## Ga3P2As in I-4m2
GFN1-xTB (tight binding) results
elastic tensor component C44: 42.80 GPa
Voigt-Reuss-Hill Poisson ratio ν_VRH: 0.277
Vickers hardness (empirical model): 5.171 GPa
polycrystalline longitudinal elastic wave velocity vl: 5.157 km/s
transverse acoustic velocity vT in polycrystalline form: 2.865 km/s
elastic Debye temperature θD: 334.3 K

## TiGeO4 in P-42_1m
PBEsol results
theoretical electronic band gap: 1.46 eV

## vanadium monosulfide (VS) in P-6m2
MACE-MPA-0 (machine-learned potential) results
cell volume per atom: 13.0 A^3/atom
experiment: VS (P63/mmc): volume 14.21 Å³/atom (diffraction)

## ordered Mg0.5Zn0.5Ga2O4 in F-43m, -2.4% equibiaxial strain in (110)
SevenNet-l3i5 (machine-learned potential) results
E(ε) − E(0): 11.85 meV atom⁻¹
half-trace of the in-plane stress tensor (compression negative): -7.401 GPa

## manganese telluride (MnTe) in P6_3/mmc, +1% equibiaxial strain in (0001)
AM05 results
remark: doubtful
D(E) averaged from about 0.2 eV below to about 0.2 eV above EF: 0.376 states/eV per atom

## AuK2PCl6 in Fm-3m
r²SCAN results
formation energy per atom: -1.12 eV per atom

## Li5Ca in P6/mmm
SevenNet-0 (machine-learned potential) results
incompressibility: 19 GPa

## ReMo2WS8 in Pmm2, [001] axis strained uniaxially by -0.75%
PBE+D3(BJ) results
E(ε) − E(0): 0.604 meV atom⁻¹
σ_uniaxial (tensile > 0): -1.442 GPa

## SnSb2Se2Te2, two-dimensional (2D) nanosheet, uniaxially strained by +0.8% along a shortest lattice vector
PBE results
remark: doubtful
electron affinity (EA): 4.41 eV

## Co2VSi6 in P-3m1
revPBE results
D(E) averaged from about 0.2 eV below to about 0.2 eV above EF: 0.383 states/eV per atom

## hafnia (HfO2) in P4_2/nmc
LDA results
average electron effective mass: 0.83 m_e

## LaBi2FeO6 in R3, at 10 GPa
r²SCAN results
cell volume per atom: 13.6 A^3/atom